{"compound": "BaCuF₆Li", "space_group": "#149", "method": "DFT-HSE06", "calculated min. direct gap [eV]": 4.20}
{"compound": "CsBaSbF6", "space_group": "P3", "method": "DFT-r2SCAN", "calculated min. direct gap [eV]": 5.68, "calculated E_g^SOC [eV]": 5.39}
{"compound": "Mn₂O₈WZr", "space_group": "#65", "method": "DFT-HSE06", "calculated min. direct gap [eV]": 2.64, "calculated E_g^SOC [eV]": 2.64}
{"compound": "Au₂BaTe₂", "space_group": "#141", "method": "DFT-HSE06", "calculated min. direct gap [eV]": 1.77, "calculated E_g^SOC [eV]": 1.69, "calculated SOC-corrected minimum direct gap [eV]": 1.69}
{"compound": "Br₈NaNpPb₂", "space_group": "#10", "method": "r²SCAN+U", "calculated min. direct gap [eV]": 2.77, "calculated E_g^SOC [eV]": 1.82}
{"compound": "Bi₄MgTe₇", "space_group": "#164", "method": "DFT-HSE06", "calculated min. direct gap [eV]": 0.98, "calculated E_g^SOC [eV]": 0.07, "calculated SOC-corrected minimum direct gap [eV]": 0.07}
{"compound": "LaN₃W", "space_group": "#40", "method": "DFT-HSE06", "calculated min. direct gap [eV]": 2.32, "calculated E_g^SOC [eV]": 2.32, "calculated SOC-corrected minimum direct gap [eV]": 2.32, "experiment": "LaN3W (R3c): smallest direct gap 2.2 eV (powder), band gap 1.2 eV (powder)"}
{"compound": "F₆LiNiPd", "space_group": "#102", "method": "DFT-HSE06", "calculated min. direct gap [eV]": 2.63}
{"compound": "O₆SbTlW", "space_group": "#46", "method": "DFT-HSE06", "calculated min. direct gap [eV]": 4.37, "calculated E_g^SOC [eV]": 4.16, "calculated SOC-corrected minimum direct gap [eV]": 4.31}
{"compound": "CaMn₄O₁₃Sr₆", "space_group": "#4", "method": "DFT-HSE06", "calculated min. direct gap [eV]": 3.63}
{"compound": "AlCl₆KV", "space_group": "#163", "method": "DFT-HSE06", "calculated min. direct gap [eV]": 4.32}
{"compound": "Br₃LiSr", "space_group": "#15", "method": "DFT-HSE06", "calculated min. direct gap [eV]": 5.57, "calculated E_g^SOC [eV]": 5.48}
{"compound": "NiO₂Se", "space_group": "#1", "method": "DFT-HSE06", "calculated min. direct gap [eV]": 2.54}
{"compound": "Ge₂LiMnO₆", "space_group": "#15", "method": "r²SCAN+U", "calculated min. direct gap [eV]": 1.98}
{"compound": "Pr2NiO4", "space_group": "Cmce", "method": "DFT-HSE06", "remark": "4f levels left out", "calculated min. direct gap [eV]": 4.05}
{"compound": "C₁₉H₁₇BrO₂", "space_group": "#4", "method": "DFT-HSE06", "calculated min. direct gap [eV]": 4.18, "calculated E_g^SOC [eV]": 4.14}